According to r²SCAN+U, monoclinic Ni5O8 (C2/m, no. 12) has a highest magnetic moment on any atom of 1.62 μB, a μ0M of 0.00 T and a FM stabilisation energy against the most favourable competing order of -14 meV per magnetic atom. At the r2SCAN level, Zr6NbN8 (P63/mmc) (remark: the magnetic order is undecided) shows a highest magnetic moment on any atom of 0.09 μB, a μ0M of 0.05 T, a magnitude of the spin polarisation of the Fermi-level density of states of 26 % and a FM stabilisation energy against the most favourable competing order of 3 meV per magnetic atom. At the r²SCAN+U level, CrSbSiO6 (P-31c) shows a highest magnetic moment on any atom of 2.38 μB, a μ0M of 0.00 T and a FM stabilisation energy against the most favourable competing order of -4.2 meV per magnetic atom. According to r²SCAN+U, orthorhombic FeVO3 (Pna2_1, no. 33) has a highest magnetic moment on any atom of 3.40 μB, a μ0M of 0.00 T and a FM stabilisation energy against the most favourable competing order of -10 meV per magnetic atom. Experimentally, FeVO3 (phase not stated) has a saturation moment per atom of 0.03 μB (4.2 K, at 11 kG, weak net moment, vibrating coil magnetometer). At the r²SCAN+U level, orthorhombic V3(BO3)2 (Pnnm, no. 58) shows a highest magnetic moment on any atom of 2.25 μB, a μ0M of 0.00 T and a FM stabilisation energy against the most favourable competing order of -78 meV per magnetic atom. According to r²SCANh, rhombohedral Cu6Cr3RhMo4O24 (R-3, no. 148) has a highest magnetic moment on any atom of 2.36 μB and a μ0M of 0.09 T. According to r²SCAN+U, orthorhombic ThVO3 (Pnma, no. 62) has a highest magnetic moment on any atom of 2.08 μB, a μ0M of 0.00 T and a FM stabilisation energy against the most favourable competing order of -43 meV per magnetic atom. At the r2SCAN level, tetragonal Fe2ZnGa5 (P4_2/m, no. 84) shows a highest magnetic moment on any atom of 1.66 μB, a μ0M of 0.00 T and a FM stabilisation energy against the most favourable competing order of -15 meV per magnetic atom. According to r²SCAN+U, FeIr3O6 (R3) has a highest magnetic moment on any atom of 3.85 μB, a μ0M of 0.00 T and a FM stabilisation energy against the most favourable competing order of -2 meV per magnetic atom. According to r2SCAN, CuMn3N4 (I4/mmm) has a highest magnetic moment on any atom of 3.22 μB, a μ0M of 0.00 T, a magnitude of the spin polarisation of the Fermi-level density of states of 0.00 % and a FM stabilisation energy against the most favourable competing order of -85 meV per magnetic atom. At the r2SCAN level, HfMn6GaSn5 (P-6m2) shows a highest magnetic moment on any atom of 3.49 μB, a μ0M of 0.00 T, a magnitude of the spin polarisation of the Fermi-level density of states of 0.00 % and a FM stabilisation energy against the most favourable competing order of -22 meV per magnetic atom. At the r2SCAN level, trigonal Fe2Co (P-3m1, no. 164) shows a highest magnetic moment on any atom of 2.84 μB, a μ0M of 2.48 T, a magnitude of the spin polarisation of the Fermi-level density of states of 26 % and a FM stabilisation energy against the most favourable competing order of 270 meV per magnetic atom. As measured, Fe2Co (phase not stated) has a saturation magnetisation of 2.43 T (298 K, saturation induction, approximate composition). At the r²SCAN+U level, monoclinic CuHg3O4 (C2/c, no. 15) shows a highest magnetic moment on any atom of 0.65 μB, a μ0M of 0.00 T and a FM stabilisation energy against the most favourable competing order of -14 meV per magnetic atom. According to r²SCAN+U, hexagonal NaMoO2 (P6_3mc, no. 186) has a highest magnetic moment on any atom of 1.75 μB, a μ0M of 0.00 T and a FM stabilisation energy against the most favourable competing order of -159 meV per magnetic atom. According to r²SCAN+U, orthorhombic MoPO4 (Cmcm, no. 63) has a highest magnetic moment on any atom of 1.76 μB, a μ0M of 0.00 T and a FM stabilisation energy against the most favourable competing order of -26 meV per magnetic atom. At the r2SCAN level, monoclinic VB2O4 (C2/c, no. 15) shows a highest magnetic moment on any atom of 2.06 μB, a μ0M of 0.00 T and a FM stabilisation energy against the most favourable competing order of -334 meV per magnetic atom. At the r²SCAN+U level, orthorhombic Ac2Cu2O5 (Ima2, no. 46) (remark: the magnetic order is undecided) shows a highest magnetic moment on any atom of 0.63 μB, a μ0M of 0.09 T and a FM stabilisation energy against the most favourable competing order of -90 meV per magnetic atom. According to r²SCAN+rVV10, tetragonal FeTe (I-4m2, no. 119) (remark: the magnetic order is undecided) has a highest magnetic moment on any atom of 3.24 μB and a μ0M of 0.00 T. Measurements on FeTe (P4/nmm) find an ordered moment of 2.3 μB (for Fe, approximate). At the r²SCAN+U level, monoclinic Na2NiHfO4 (P2/c, no. 13) shows a highest magnetic moment on any atom of 1.69 μB, a μ0M of 0.00 T and a FM stabilisation energy against the most favourable competing order of -1 meV per magnetic atom. According to r2SCAN, tetragonal FeGe2 (I4/mcm, no. 140) has a highest magnetic moment on any atom of 2.08 μB, a μ0M of 0.00 T, a magnitude of the spin polarisation of the Fermi-level density of states of 0.00 % and a FM stabilisation energy against the most favourable competing order of -68 meV per magnetic atom. Measurements on it find an ordered moment of 1.2 μB (for Fe). At the r2SCAN level, cubic Co2FeGa (Fm-3m, no. 225) shows a highest magnetic moment on any atom of 2.95 μB, a μ0M of 1.32 T and a magnitude of the spin polarisation of the Fermi-level density of states of 6 %. Measurements on it find a saturation moment per atom of 1.3 μB (low temperature compared to Tc, SQUID magnetometry). According to HSE06, monoclinic Cu2OF2 (C2/c, no. 15) has a highest magnetic moment on any atom of 0.75 μB, a μ0M of 0.00 T and a FM stabilisation energy against the most favourable competing order of -22 meV per magnetic atom. At the r²SCAN+U+rVV10 level, MnV3Cl8 (P-3m1) shows a highest magnetic moment on any atom of 4.47 μB, a μ0M of 0.00 T and a FM stabilisation energy against the most favourable competing order of -20 meV per magnetic atom. At the r2SCAN level, 4H-BaRuO3 (P6_3/mmc, no. 194) shows a highest magnetic moment on any atom of 0.94 μB, a μ0M of 0.00 T, a magnitude of the spin polarisation of the Fermi-level density of states of 0.00 % and a FM stabilisation energy against the most favourable competing order of -9 meV per magnetic atom. Experiment gives BaRuO3 (3C cubic perovskite, Pm-3m) a saturation moment per atom of 0.16 μB.